Calculated properties

In7Te10 in R32 was studied in MACE-MPA-0 (machine-learned potential), where its formation energy from the elements equals -0.36 eV atom⁻¹. InGaAsP in P1 was studied in PBEsol, where its formation energy from the elements equals -0.19 eV atom⁻¹. Within LDA, the (110) surface plane of NiAuSn3 in P21/c (9.2 Å film) is found to have a D(E) averaged from about 0.2 eV below to about 0.2 eV above EF of 0.387 states/eV per atom. A neutral vacant Ti site (site 1 of 2) in Ti3CoS6 in R-3 (30-atom cell) was studied in r2SCAN, where its largest on-site spin moment equals 1.727 μB. A neutral Mo antisite on the W site (site 2 of 2) in W3MoSi8 in P4/mmm (48-atom cell, from the pure elements) was studied in rev-vdW-DF2 (remark: doubtful: it includes the strain energy of another functional's geometry), where its energy of formation equals -0.57 eV. Gd substituting for Y (site 2 of 2) in YInO3 in P63cm (1 in 6) was studied in PBEsol, where its calculated largest gap near EF equals 1.968 eV and its calculated ε(lowest unoccupied) − ε(highest occupied) equals 1.968 eV. Experimentally, undoped YInO3 (P63cm) has a band gap of 3.8 eV (powder, diffuse reflectance edge). A neutral Y antisite on the Ir site (5-fold site) in CaBe2Ge2-type YIr2Si2 (30-atom cell) was studied in r2SCAN, where its D(E) averaged from about 0.4 eV below to about 0.4 eV above EF equals 0.371 states/eV per atom. HfV8Mo2W in P3m1 was studied in LDA, where its D(E) averaged from about 0.4 eV below to about 0.4 eV above EF equals 0.841 states/eV per atom. Within HSE06, the (11-20) surface plane of Sr2TeBr2 in P-3m1 (4.7 Å film) is found to have a calculated direct gap Eg,dir of 3.955 eV. The (110) surface plane of Sr2MgAu in P4/mmm (16.1 Å film) was studied in PBEsol, where its workfunction equals 2.68 eV. Within HSE06, the (100) surface of V5Si in Cmmm (4.1 Å film) is found to have a calculated electronic band gap of 0.00 eV. The (11-20) surface plane of AgCrTe2 in R-3m (3.9 Å film) was studied in HSE06, where its workfunction equals 5.53 eV. The (10-10) surface plane of Ti6CuGa2 in P-62m (6.3 Å film) was studied in vdW-DF3-opt2, where its D(E) averaged from about 0.2 eV below to about 0.2 eV above EF equals 1.574 states/eV per atom. A (010)-oriented film of Ba2PtAuAl4 (about 8 Å thick (on the ordered crystal's own axes), with Ga for the outermost Al) was studied in PBEsol, where its calculated electronic band gap equals 0.00 eV. The neutral Ag self-interstitial in Au6AgSn in P-6m2 (24-atom cell, from the pure elements) was studied in r2SCAN, where its energy of formation equals 1.85 eV. Within BEEF-vdW, HfZrTiNi4AsP3 in Pm (remark: doubtful: the average over energy may be far from the value at the Fermi level itself, and can even change the other way) is found to have a D(E) averaged from about 0.4 eV below to about 0.4 eV above EF of 0.385 states/eV per atom. Within PBE0, a substitutional P impurity at the O site (3-fold site) in M-type GdTaO4 in C2/c (1 in 16) (remark: doubtful) is found to have a calculated largest gap near EF of 2.192 eV. A substitutional Ir impurity at the Ag site in CuAl2-type AgIn2 (1 in 8) was studied in vdW-DF2 (remark: doubtful: it includes the strain energy of another functional's geometry), where its ΔE_sub equals -0.05 eV. The (010) surface plane of Fe2Zr3Si4 in C2/m (5.8 Å film) was studied in r2SCAN, where its magnetic moment per atom equals 0.52 μB per atom. Within PET-OMAD-S (machine-learned potential), Ru4RhPt3 in P4mm is found to have a lowest zone-center optical phonon frequency (negative if imaginary) of 58.01 cm⁻¹. Within r2SCAN, a neutral Cu-on-Ti antisite in TiRhCu in I4mm (27-atom cell) is found to have an average outward relaxation of the first-neighbor shell around the defect of -0.017 angstrom and a maximum change in position of a host atom of 0.104 angstrom. MnFe3Ni3 in R3m was studied in r2SCAN, where its formation energy from the elements equals 0.07 eV atom⁻¹. SrTl in Pm-3m was studied in PBEsol, where its average volume per atom equals 32.5 Å^3/atom. As measured, it has a volume of 32.58 Å³/atom (diffraction). Within PBEsol, In4HgSe3 in Pmn21 is found to have a lowest zone-center optical phonon frequency (negative if imaginary) of 20.62 cm⁻¹. The (110) surface plane of TaAu2Cu in P4mm (10.1 Å film) was studied in r2SCAN, where its D(E) averaged from about 0.2 eV below to about 0.2 eV above EF equals 0.616 states/eV per atom. Au8Sn in I4/mmm was studied in HSE06 (remark: doubtful: it includes the strain energy of another functional's geometry), where its formation energy from the elements equals -0.01 eV atom⁻¹. Within r2SCAN, the (110) surface plane of CaAg2TeSe4 in Imma (5.7 Å film) is found to have a surface formation energy of 0.21 J/m2. MnFePd3Ni3 in P4mm was studied in LDA, where its D(E) averaged from about 0.4 eV below to about 0.4 eV above EF equals 0.886 states/eV per atom, its spin polarization near the Fermi level equals -18.84 % and its largest on-site spin moment equals 3.503 μB. Within r2SCAN+D3(BJ), V substituting for Te (site 1 of 3) in α-As2Te3 in C2/m (16.7% V) (remark: doubtful: the moment doesn't fit the electron count, so bands are partly filled on this k-mesh) is found to have a total magnetic moment per cell of 1.972 μB and a largest on-site spin moment of 1.972 μB. Within optPBE-vdW, a neutral Se vacancy (site 4 of 5) in PtSeTe in P3m1 (45-atom cell, from the pure elements) (remark: doubtful: it includes the strain energy of another functional's geometry) is found to have an energy of formation of 1.45 eV. Within PBEsol, the (11-20) surface plane of La3GeS2 in P-3m1 (10.6 Å film) is found to have a surface formation energy of 1.11 J/m2. Within HSE06, TiIrSi in P-6m2 is found to have a D(E) averaged from about 0.4 eV below to about 0.4 eV above EF of 0.507 states/eV per atom, a G_VRH of 96.10 GPa, a VRH Young's modulus of 253.6 GPa, a stiffness matrix element C11 of 435.4 GPa, a stiffness matrix element C12 of 254.9 GPa and a stiffness matrix element C13 of 101.2 GPa.